Simulation summary

At the r²SCAN+rVV10 level, CaPtO₃ (110) on top of cesium bromide (110) shows a work of separation (WoS) of 0.627 J/m^2, a shortest interatomic distance across the interface of 2.57 Å and a potential step due to the interface dipole of 0.985 eV. At the r2SCAN meta-GGA level, KY3F10 (Fm-3m) shows a volume of 13.7 Å^3/atom. As measured, it has a volume of 13.74 Å³/atom (293 K, diffraction). According to r2SCAN meta-GGA, antimony in contact with amorphous zirconia (remark: a learned potential made the glass; this method failed a lab check: effective work function on HfO₂) has an effective gate work function φ_m,eff of 4.57 eV. At the r²SCAN+rVV10 level, KTbS₂ (0001) on top of tungsten disulfide (0001) shows a work of separation (WoS) of 0.231 J/m^2, a shortest interatomic distance across the interface of 3.17 Å and a potential step due to the interface dipole of -1.77 eV. According to r2SCAN meta-GGA, NaNiSbO₄ (P2/c) has a total magnetic moment per atom of 0.00 μB/atom. At the r²SCAN+rVV10 level, rubidium auride oxide (110) on top of copper gallium sulfide (110) shows a work of separation (WoS) of 0.405 J/m^2, a shortest interatomic distance across the interface of 3.37 Å and a potential step due to the interface dipole of -2.81 eV. According to r²SCAN+rVV10, zinc hexafluorostannate (011̄2) on top of tantalum(V) nitride (110) has a work of separation (WoS) of 0.887 J/m^2, a shortest interatomic distance across the interface of 1.91 Å and a potential step due to the interface dipole of 1.42 eV. At the r²SCAN+rVV10 with HSE06 band edges level, cubic hafnium oxide (110) on a SrBi₂O₄ (100) substrate shows a valence band offset E_v(film) − E_v(substrate) of -0.0447 eV and a conduction band offset E_c(film) − E_c(substrate) of 1.85 eV. According to r²SCAN+rVV10, the 1L-ZrSe₂/PtTe interface has a rigid work of separation of 0.304 J/m^2, an interlayer distance of 3.38 Å, a contact work function of 4.78 eV and a vacuum level change (sheet-covered minus bare surface) of 0.422 eV. At the r²SCAN+rVV10 level, Fm-3m La(100) on Im-3m W(110) shows a work of separation (WoS) of 2.82 J/m^2, a shortest interatomic distance across the interface of 2.75 Å and a Φ(film) − Φ(substrate) of -2.21 eV. According to r²SCAN+rVV10, lead (110) on top of Sr₂GeSe₄ (010), coincidence cell 3 (remark: this method failed a lab check: work of separation) has a work of separation (WoS) of 0.419 J/m^2. At the r²SCAN+rVV10 level, BaNi2Si2 (Cmcm) (partner: Cu(111), face: (1 1 2)) shows a work of adhesion to Cu(111) (r2SCAN+rVV10) of 2.15 J/m^2, an adhesion-to-cohesion ratio for contact with copper (111) at the r²SCAN-rVV10 level of 0.58 and an interfacial energy γ with the copper (111) surface calculated using r2SCAN+rVV10 of 0.99 J/m^2. At the r2SCAN meta-GGA level, a (112̄0)-oriented Fe₁₂GaSi₃ surface (R3̄m) shows a work function of 4.73 eV. At the r²SCAN+rVV10 with HSE06 band edges level, Fm-3m KCl(100) on Pm-3m Na3OCl(100) shows a valence band offset E_v(film) − E_v(substrate) of -2.49 eV and a conduction band offset E_c(film) − E_c(substrate) of 0.446 eV. At the r²SCAN+rVV10 level, FeNi (001) on top of cubic tantalum nitride (100) shows a work of separation (WoS) of 3.03 J/m^2, a shortest interatomic distance across the interface of 2.17 Å and a Φ(film) − Φ(substrate) of 1.39 eV. At the r²SCAN+rVV10 with HSE06 band edges level, tellurium dioxide (100) on a germanium selenide (100) substrate shows a valence band offset E_v(film) − E_v(substrate) of -1.41 eV and a conduction band offset E_c(film) − E_c(substrate) of 1.38 eV. According to r²SCAN+rVV10, magnesium fluoride (101) on top of magnesium antimonide (101̄1) has a work of separation (WoS) of 0.632 J/m^2, a shortest interatomic distance across the interface of 2.01 Å and a potential step due to the interface dipole of -0.494 eV. According to r2SCAN meta-GGA, BiW in contact with amorphous hafnium oxide (remark: a learned potential made the glass; this method failed a lab check: effective work function on HfO₂) has an effective gate work function φ_m,eff of 4.19 eV. According to HSE06 with r²SCAN's spin-orbit shift, 1L-platinum diselenide/1L-bismuth oxyiodide has a theoretical bandgap of the bottom layer of 2.01 eV and a theoretical bandgap of the top layer of 1.74 eV. According to r²SCAN+rVV10 with HSE06 band edges, potassium phosphide (101̄0) on a copper indium sulfide (103) substrate has a valence band offset E_v(film) − E_v(substrate) of 0.924 eV and a conduction band offset E_c(film) − E_c(substrate) of 0.609 eV. According to r²SCAN+rVV10, AuSn₄ (001) on top of Co₂MnSi (111) has a work of separation (WoS) of 3.67 J/m^2, a shortest interatomic distance across the interface of 2.49 Å and a Φ(film) − Φ(substrate) of 0.348 eV. According to r²SCAN+rVV10, zirconium monotelluride (101̄1) on top of magnesium fluoride (100), coincidence cell 4 has a shortest interatomic distance across the interface of 2.23 Å and a potential step due to the interface dipole of -0.292 eV. At the r²SCAN+rVV10 level, nickel germanide (001) on top of scandium monosulfide (100) shows a work of separation (WoS) of 1.45 J/m^2, a shortest interatomic distance across the interface of 2.64 Å and a Φ(film) − Φ(substrate) of 1.81 eV. At the r²SCAN+rVV10 with HSE06 band edges level, a gold (111)/monoclinic bismuth vanadate (110) stack (remark: this method failed a lab check: a barrier's change between two metals on one substrate) shows an electron barrier height of 1.12 eV and a hole barrier height of 2.02 eV. At the r²SCAN+rVV10 with HSE06 band edges level, hexagonal molybdenum disulfide (0001) on a cubic lanthanum aluminate (110) substrate shows a valence band offset E_v(film) − E_v(substrate) of 2.00 eV and a conduction band offset E_c(film) − E_c(substrate) of -1.42 eV. According to r²SCAN+rVV10 with HSE06 band edges, calcium fluoride (111) on an YCuS₂ (001) substrate has a valence band offset E_v(film) − E_v(substrate) of -3.70 eV and a conduction band offset E_c(film) − E_c(substrate) of 3.14 eV. At the r²SCAN+rVV10 level, lanthanum oxychloride (001) on top of Ba₂BiSbO₆ (011̄2) shows a shortest interatomic distance across the interface of 3.21 Å. At the HSE06 with spin–orbit coupling level, the junction between GaP₁₋ₓSbₓ (x = 0.5625) and AlP₁₋ₓSbₓ (x = 0.625) (substrate: InP(110)) shows a conduction band offset E_c(second layer) − E_c(first layer) of 0.0671 eV, a valence band offset E_v(first layer) − E_v(second layer) of 0.392 eV, a theoretical bandgap of the first layer of 0.915 eV and a theoretical bandgap of the second layer of 1.37 eV. At the r²SCAN+rVV10 level, actinium dihydride (111) on top of copper (111) shows a work of separation (WoS) of 2.01 J/m^2, a shortest interatomic distance across the interface of 1.75 Å and a Φ(film) − Φ(substrate) of -2.73 eV. According to r2SCAN meta-GGA, V5C2 (C2/c) has a B_0 of 264 GPa. According to r²SCAN+rVV10, hexagonal boron nitride (0001) on top of hexagonal silicon nitride (0001), coincidence cell 2 has a work of separation (WoS) of 0.418 J/m^2, a shortest interatomic distance across the interface of 1.67 Å and a potential step due to the interface dipole of 0.154 eV. At the r²SCAN+rVV10 with HSE06 band edges level, P21/c TlAsS2(001) on Pm-3m BaSnO3(100) shows a valence band offset E_v(film) − E_v(substrate) of 1.42 eV and a conduction band offset E_c(film) − E_c(substrate) of 0.995 eV.